Computed values

crystal & symmetry & case & functional & remark & calculated largest energy gap near the Fermi level [eV] & calculated E$_{gap}$ (HOMO-LUMO) [eV] & lab value \\
\hline
monoclinic KH$_3$Cu$_2$P$_2$O$_8$F$_2$ & C2/m, no. 12 & neutral hydrogen vacancy (1-fold site), 36-atom host supercell & r2SCAN & doubtful: the moment doesn't fit the electron count, so bands are partly filled on this k-mesh & 2.841 & 0.000 & - \\
monoclinic ScInZnSe$_3$ & P2$_1$/m, no. 11 & neutral selenium vacancy (next to 1 Sc and 3 Zn), 24-atom host supercell & LDA & - & 1.138 & 1.138 & - \\
Ge3P4 & P-43m & B substituting for Ge, 1 in 24 & HSE06 & - & 0.579 & 0.000 & - \\
orthorhombic ordered MoS$_{0.5}$Se$_{1.5}$ & Pmm2, no. 25 & - & GFN1-xTB (tight binding) & doubtful: it relaxed to a cell whose proportions differ from the given one's by over 8% & 0.862 & 0.862 & - \\
Sr2CaWO6 & P21/c & Lu substituting for Sr, 1 in 8 & r2SCAN & - & 3.688 & 0.000 & undoped Sr2CaWO6 (double perovskite, P21/c): band gap = 3.51 eV (powder, optical gap quoted from earlier work) \\
tetragonal MgHgSi$_2$P$_4$ & I$\bar{4}$, no. 82 & - & HSE06 & - & 2.217 & 2.217 & - \\
monoclinic Cu$_3$PSSe$_3$ & Cm, no. 8 & substitutional tellurium impurity at the selenium site (site 1 of 2), substitution level 1/12 & M06-2X & - & 3.583 & 3.583 & - \\
orthorhombic SrBi$_2$S$_4$ & Cmcm, no. 63 & substitutional chlorine impurity at the sulfur site (next to 4 Bi), substitution level 1/16 & LDA & doubtful: the cell's symmetry or starting geometry may have kept it from a lower structure & 0.707 & 0.000 & - \\
trigonal Tl$_2$ZrF$_6$ & P$\bar{3}$m1, no. 164 & substitutional cadmium impurity at the thallium site, substitution level 1/6 & PBEsol & - & 2.556 & 0.746 & - \\
trigonal AgAlS$_2$ & P3m1, no. 156 & - & LDA & - & 1.695 & 1.695 & AgAlS2 (chalcopyrite, I-42d): band gap = 3.13 eV \\
rhombohedral Ba$_3$SeO$_6$ & R$\bar{3}$, no. 148 & substitutional strontium impurity at the barium site (6-fold site), substitution level 1/9 & mBEEF & - & 3.304 & 3.304 & - \\
Cd2SeTe & P3m1 & neutral Cd-on-Te antisite, 36-atom cell & r2SCAN & - & 0.837 & 0.063 & - \\
CdZn6Se7 & R3m & neutral O interstitial, 42-atom cell & r²SCAN+D3(BJ)-ATM & - & 1.423 & 1.423 & - \\
CdZn5S3Se3 & Cm & - & HSE06 & - & 2.481 & 2.481 & - \\
monoclinic Ge$_4$HfSnO$_8$ & P2/m, no. 10 & - & HSE06 & - & 2.536 & 2.536 & - \\
ScAlO$_3$ perovskite & - & substitutional cobalt impurity at the aluminum site, substitution level 1/8 & DD-PBE0 & - & 5.567 & 5.567 & - \\